DFT results

When hexagonal Li₈VO₅F (space group P6₃) is calculated with PBE+U, the mean atomic volume is 9.9 Å³/atom.
We ran GFN1-xTB (tight binding) on tetragonal Nb₅S₄ (space group I4/m) and found that its bulk modulus is 63 GPa.
When hexagonal AuNiO₂ (space group P6₃/mmc) (-1.5% axial strain in the [1-100] direction) is calculated with LDA, the N(E) within ~0.2 eV of EF is 0.627 states/eV per atom, the spin polarization around the Fermi energy is 37.38 % and the largest local magnetic moment (spin contribution) is 0.365 μB.
We ran PBE on ZrSi (space group Cmcm) and found that its formation energy from the elements is -0.50 eV per atom. Experimentally, ZrSi (phase not stated) has a formation enthalpy of -159 kJ/mol.
When Cd3Be3SSe5 (space group P3m1) (-3% biaxial strain in the (0001) plane) is calculated with PET-MAD-S 1.6+D3(BJ) (machine-learned potential), the energy relative to the unstrained structure is 13.63 meV/atom and the mean in-plane normal stress in the tension-positive convention is -3.515 GPa.
We ran PBE on cubic Tl₃PBr₆ (space group Fm-3m) and found that its calculated energy band gap is 0.62 eV.
We ran MACE-MPA-0 (machine-learned potential) on Co2Ni2SiGe (space group P3m1) (at 2.5 GPa) and found that its mean atomic volume is 11.1 Å³/atom.
We ran PBEsol on orthorhombic In₂GaBi₃ (space group C222) ((100) biaxial strain, ε∥ = +1.6%, ε⊥ = 0) and found that its calculated energy band gap is 0.00 eV.
When SnSiO4 (space group P321) is calculated with rigid-ion Morse (force field), the mean atomic volume is 20.2 Å³/atom.
When hexagonal silicon carbide (space group P6₃/mmc) is calculated with AM05, the formation energy from the elements is 0.41 eV per atom. In the lab, SiC (cubic, beta, F-43m) shows a formation enthalpy of -65.3 kJ/mol (298.15 K).
When tetragonal Ta₂VO₆ (space group P4₂/mnm) is calculated with PBE, the length of lattice vector a is 4.815 Å, the c is 9.111 Å, the mass density is 7.999 g/cc and the average nearest-neighbor distance ⟨dNN⟩ is 2.011 Å. When it is measured, a = 4.758, c = 9.159 Å (trirutile).
We ran vdW-DF-cx on ScBN2 (space group P-6m2) and found that its formation energy from the elements is -0.03 eV per atom.
When monoclinic BaCaMg₄As₄ (space group P2/m) is calculated with PBE, the calculated energy band gap is 1.10 eV.
We ran PBE+rVV10L on rhombohedral STO (space group R3m) and found that its mean atomic volume is 12.2 Å³/atom. Experiment gives SrTiO3 (Pm-3m) a volume of 11.85 Å³/atom (diffraction).
We ran r2SCAN on hexagonal Cu₃Sn (space group P6₃/mmc) (+1.5% axial strain in the [1-100] direction) and found that its mean atomic volume is 14.1 Å³/atom. Measurements on unstrained Cu3Sn (Cmcm) find a volume of 14.29 Å³/atom (293 K, diffraction).
When trigonal CdBe₃S₂Se₂ (space group P3m1) (P = 8 GPa) is calculated with MACE-MPA-0 (machine-learned potential), the elastic tensor component C44 is 16.56 GPa.
We ran MACE-MPA-0 (machine-learned potential) on fergusonite lutetium tantalate (space group C2/c) and found that its energy relative to the P2/c phase is 12.00 meV/atom.
We ran PBE on rhombohedral AgCu₃Ni₂Sn₂ (space group R3m) (P = 10 GPa) and found that its mean atomic volume is 13.8 Å³/atom.
When trigonal Pb₆S₅Se (space group P-3m1) is calculated with MACE-MPA-0 (machine-learned potential), the elastic tensor component C44 is 35.50 GPa, the isotropic Poisson ratio (VRH) is 0.286, the longitudinal wave speed cL in a polycrystal is 3.312 km/s, the transverse elastic wave velocity in the polycrystal is 1.813 km/s and the ΘD (elastic) is 198.8 K.
We ran PET-OMat-S+D3(BJ) (machine-learned potential) on rhombohedral Cd₄S₃Se (space group R3m) ((0001) biaxial strain, ε∥ = +2%, ε⊥ = 0) and found that its energy relative to the unstrained structure is 8.025 meV/atom and its mean in-plane normal stress in the tension-positive convention is 2.347 GPa.
When tetragonal Ga₅NSb₄ (space group I-4) is calculated with PBEsol+D3, the mean atomic volume is 23.8 Å³/atom.
We ran PBEsol on cubic perovskite strontium ferrate(IV) (space group Pm-3m) (↑↓↑↓ spin stacking of (001) planes) and found that its N(E) within ~0.4 eV of EF is 0.275 states/eV per atom, its largest local magnetic moment (spin contribution) is 2.855 μB and its energy relative to the ferromagnetically initialized state is 81.28 meV per Fe atom. As measured, SrFeO3 (perovskite, Pm-3m) has an ordered moment of 2.7 μB (for Fe, 77 K, helical spin structure).
When tetragonal tungsten digermanide (space group I4/mmm) is calculated with PBEsol (remark: without LO-TO splitting), the top zone-centre optical mode is 273 1/cm.
We ran vdW-DF-cx on orthorhombic Si₄CGe₃ (space group Amm2) (-3% axial strain in the [100] direction) (remark: doubtful) and found that its N(E) within ~0.2 eV of EF is 0.131 states/eV per atom.
When wurtzite cuprous chloride (space group P6₃mc) ((0001) biaxial strain, ε∥ = +1%, ε⊥ = 0) is calculated with GW (G0W0 from LDA), the calculated min. direct gap is 1.530 eV. In the lab, unstrained CuCl (F-43m) shows a band gap of 3.35 eV (bulk).
We ran PBE on MgIn3 (space group Cmmm) (remark: doubtful: the k-mesh, or the interpolation on it, may be too coarse) and found that its N(E) within ~0.2 eV of EF is 0.402 states/eV per atom and its mean Fermi velocity ⟨vF⟩ is 10.24 10⁵ m/s.
We ran r2SCAN+rVV10 on trigonal TiSTe (space group P-3m1) (fixed MoSTe cell) and found that its N(E) within ~0.2 eV of EF is 0.802 states/eV per atom, its spin polarization around the Fermi energy is 27.11 % and its largest local magnetic moment (spin contribution) is 0.255 μB.
When Pb2HfSnO6 (space group P4/mmm) (at 5 GPa) is calculated with PBEsol, the orientationally averaged effective hole mass (harmonic average) is 0.476 m₀.
We ran PET-OMat-S (machine-learned potential) on Cd2PCl (space group R3m) (remark: without LO-TO splitting) and found that its top zone-centre optical mode is 290 1/cm.
When CuAl2B6 (space group C2/m) is calculated with PBEsol, the length of lattice vector a is 8.253 Å, the b is 3.004 Å, the c is 6.133 Å, the mass density is 4.011 g/cc, the average nearest-neighbor distance ⟨dNN⟩ is 1.932 Å and the conventional-cell β is 96.83 deg.
When bct silicon (space group I4/mmm) is calculated with r2SCAN, the ΘD (elastic) is 573.4 K. Experiment gives Si (diamond, Fd-3m) a Debye temperature of 650 K (0 K).
When hexagonal NiAgIn (space group P6₃/mmc) is calculated with PBEsol, the N(E) within ~0.2 eV of EF is 0.500 states/eV per atom.